| compound | space group | case | method | remark | result | lab value |
|---|---|---|---|---|---|---|
| MgZn4SeTe4 | Imm2 | - | PET-OMat-S (machine-learned potential) | - | Hill shear modulus 19.63 GPa; modulus of elasticity (Hill average) 51.00 GPa; Hill-averaged Poisson ratio 0.299; isotropic aggregate VP 3.712 km s⁻¹; speed of sound (shear waves, polycrystal) 1.988 km s⁻¹; Debye temperature ΘD from the average sound velocity 214.5 K | - |
| LaCuO3 | R-3c | - | HSE06 | - | N(E) within ~0.4 eV of EF 0.184 states/eV per atom | - |
| TaW5 | P-1 | - | rVV10 | - | N(E) within ~0.4 eV of EF 0.383 states/eV per atom | - |
| GeSi5 | P2/m | - | PBEsol | - | bulk modulus 90 GPa | - |
| W3Fe5 | P4/mmm | at a pressure of 1.5 GPa | PBEsol+DMFT | - | largest long-lived d-shell local moment in the paramagnetic state 1.496 Bohr magnetons; largest equal-time local magnetic moment of any d shell 2.159 Bohr magnetons | - |
| MgCN2 | P6_3/mmc | shear strain of +6.75% between the [1-100] and [0001] directions | r2SCAN | without LO-TO splitting | highest optical phonon frequency at Γ 2282 cm-1 | - |
| chalcopyrite CuBS2 | - | - | RPA@r2SCAN | - | ΔHf -0.6 eV atom⁻¹ | - |
| SrAlF6 | Fm-3m | at the lattice parameters of CaAlF6 | LDA | without LO-TO splitting | highest optical phonon frequency at Γ 756 cm-1 | - |
| In5As4Sb | I-4m2 | - | PET-OMAD-S+D3(BJ) (machine-learned potential) | - | bulk modulus 57 GPa | - |
| MnB2 | P6_3/mmc | at the lattice parameters of WB2 | r2SCAN | without LO-TO splitting | highest optical phonon frequency at Γ 743 cm-1 | - |
| α-PbO | P4/nmm | - | TASK | - | calculated VBM–CBM gap 2.4 eV | band gap = 1.9 eV (tetragonal, indirect) |
| Mn3Mo | Immm | - | PBEsol+SOC | - | magnetic moment per atom 0.8 Bohr magnetons per atom | - |
| BaSrRh4Ge2As2 | Amm2 | - | LDA | doubtful: it includes the strain energy of another functional's geometry | ΔHf -0.8 eV atom⁻¹ | - |
| NbW3CN3 | Pmm2 | - | PET-OMat-S (machine-learned potential) | - | Hill shear modulus 201.3 GPa; modulus of elasticity (Hill average) 508.5 GPa; Hill-averaged Poisson ratio 0.263; isotropic aggregate VP 6.763 km s⁻¹; speed of sound (shear waves, polycrystal) 3.834 km s⁻¹; Debye temperature ΘD from the average sound velocity 578.0 K | - |
| Sr2PtZn | R3m | - | OFR2 | - | volume 32 Å³ per atom | - |
| MgSc2SeS2Te | P1 | - | PBEsol | - | Hill shear modulus 7.66 GPa; modulus of elasticity (Hill average) 20.64 GPa; Hill-averaged Poisson ratio 0.348; isotropic aggregate VP 3.207 km s⁻¹; speed of sound (shear waves, polycrystal) 1.548 km s⁻¹ | - |
| BeSe | P4_2/mnm | under uniaxial strain of +1% in the [001] direction | PET-MAD-S 1.6 (machine-learned potential) | - | volume 18 Å³ per atom | - |
| Cu2HgTe2 | Pmmn | - | SG4 | doubtful | N(E) within ~0.2 eV of EF 0.365 states/eV per atom | - |
| MgSbS2Br | C2/m | - | r2SCAN | - | ΔHf -1.1 eV atom⁻¹ | - |
| Sc2S2Se | Immm | - | optB88-vdW | - | volume 23 Å³ per atom | - |
| Zr6Si2Al | P-62m | - | LDA | - | volume 19 Å³ per atom | - |
| cubic SrFeO3 | - | +1.5% (110) biaxial strain | PBEsol+DMFT | - | largest long-lived d-shell local moment in the paramagnetic state 3.724 Bohr magnetons; largest equal-time local magnetic moment of any d shell 3.890 Bohr magnetons | - |
| InGa3P3Bi | R3m | - | LDA | - | calculated VBM–CBM gap 0.0 eV | - |
| BaNi2P2 | I4/mmm | at a pressure of 1.5 GPa | HSE06 | doubtful: it relaxed to a cell whose proportions differ from the given one's by over 8% | N(E) within ~0.2 eV of EF 0.455 states/eV per atom | - |
| Pd5ZnSe | P4/mmm | - | PBEsol | without LO-TO splitting | highest optical phonon frequency at Γ 231 cm-1 | - |
| PbSc2HfO6 | R3 | - | MACE-MPA-0 (machine-learned potential) | - | Hill shear modulus 57.65 GPa; modulus of elasticity (Hill average) 152.2 GPa; elastic constant C11 245.3 GPa; elastic constant C12 124.4 GPa; elastic constant C13 87.75 GPa; elastic constant C33 197.2 GPa | - |
| Al2PtPd | P4/mmm | - | LDA | - | volume 14 Å³ per atom | - |
| gray As | - | - | LDA | - | volume 20 Å³ per atom | volume = 21.53 Å³/atom (diffraction) |
| MgYCu4 | F-43m | - | r2SCAN | - | volume 15 Å³ per atom | - |
| SrNiAuGa | R3m | - | HSE06 | without LO-TO splitting | highest optical phonon frequency at Γ 202 cm-1 | - |
| NbMoSe3Te | P3m1 | -3% (0001) biaxial strain | rev-vdW-DF2 | without LO-TO splitting | highest optical phonon frequency at Γ 311 cm-1 | - |
| BaS2 | Immm | +1.2% (010) biaxial strain | HSE06 | - | frequency of the lowest Γ-point optical mode (negative values denote imaginary frequencies) 98.55 cm-1 | - |